Simulation summary

r²SCAN predicts that ThRh5As2 [Immm] has a bulk modulus of 197 GPa. r²SCAN, harmonic gives BaMgO2 [P3121] a lowest optical phonon at Γ (negative if imaginary) by r2SCAN of 85 cm⁻¹, a highest phonon at Γ without the LO shift by r2SCAN of 637 cm⁻¹, a lowest phonon among the waves that double the cell (negative if imaginary) by r2SCAN of 56 cm⁻¹, a most imaginary phonon (negative, or 0 if there is none) by r2SCAN of 0 cm⁻¹, a top of the phonon spectrum by r2SCAN of 670 cm⁻¹ and a mean phonon frequency by r2SCAN of 295 cm⁻¹. r²SCAN gives NaYOsH6 [F-43m] a magnetic moment of 0.00 μB/atom. r²SCAN gives MgAu$_5$Ga [P4/mmm, tetragonal] a volume of 17.9 Å³/atom. HSE gives sulvanite-type Cu$_3$VSe$_4$ a formation energy of -0.61 eV/atom. r²SCAN predicts that Sr3Al2O6 [I4/mmm] has a formation energy of -3.18 eV/atom. As measured, Sr3Al2O6 (Pa-3) has a formation enthalpy of -3544.7 kJ/mol (298 K). r²SCAN+rVV10 predicts that a neutral germanium vacancy defect in Cs$_4$Ge$_3$I$_{10}$ [I4/mmm, tetragonal] has a change of the net moment by a vacancy of 0.00 μB. r²SCAN predicts that Li$_4$CrO$_5$ [P$\bar{1}$, triclinic] has a magnetic moment of 0.00 μB/atom. r²SCAN predicts that HfTeO$_5$ (11$\bar{2}$) [C2/c, monoclinic] has an ionization potential of 7.22 eV. r²SCAN predicts that Nb$_2$Si [I4/mcm, tetragonal] has a density of 7.26 g/cm³, an energy above competing phases of 25 meV/atom, a cohesive energy of 6.47 eV/atom and a states at Fermi level of 0.60 per eV per atom. r²SCAN+D4 predicts that the (011) surface of Y3C [Immm] has a work function of 2.94 eV. r²SCAN predicts that Ba$_3$In$_2$O$_6$ [I4/mmm, tetragonal] has a volume of 17.4 Å³/atom. Experiment gives it a volume of 17.33 Å³/atom (diffraction). r²SCANh gives La$_{24}$In$_7$O$_{45}$(BO$_3$) [Cm, monoclinic] (ISPIN = 1) a computed band gap of 4.00 eV. r²SCAN gives Ti$_8$CO$_4$ [P$\bar{4}$m2, tetragonal] a formation energy of -1.88 eV/atom. HSE predicts that Na$_2$Se$_2$O$_7$ [P$\bar{1}$, triclinic] has a computed least direct gap of 5.23 eV and a computed band gap with spin-orbit coupling of 5.13 eV. r²SCAN+rVV10 gives Ta$_2$Nb$_5$ [I4/mmm, tetragonal] a formation energy of 0.00 eV/atom. DD-r²SCANH with spin-orbit coupling predicts that Cu$_2$CdSiTeS$_3$ [Cm, monoclinic] has a computed band gap of 1.83 eV. r²SCAN gives TiSiO$_4$ (110) [Cmmm, orthorhombic] a surface energy of 0.82 J/m2. HSE06, of the electrons alone, at long wavelengths predicts that PbTiO3 [Pbam] has a birefringence of 0.059 and a refractive index of 2.559. As measured, PbTiO3 (tetragonal, P4mm) has a refractive index of 2.75 (at 589 nm). r²SCAN predicts that the (131) surface of V20BeSi4C7 [Cmm2] has a surface energy of 3.23 J/m2. HSE predicts that Mn3Ge5Br16 [C2/m] has a computed least direct gap of 3.53 eV, a computed band gap with spin-orbit coupling of 3.41 eV, a density of 3.80 g/cm³ and an energy above competing phases of 30 meV/atom. the study of doping limits (r²SCAN, against HSE06's band edges) gives LiZnPS$_4$ [I$\bar{4}$, tetragonal] a n-type doping limit below the conduction-band bottom of 1.90 eV and a p-type doping limit above the valence-band top of 0.89 eV. r²SCAN predicts that Ba5Zn6 [Cmmm] has a computed band gap of 0.00 eV. HSE gives K$_2$MgSnS$_4$ [I$\bar{4}$, tetragonal] a magnetic moment of 0.00 μB/atom.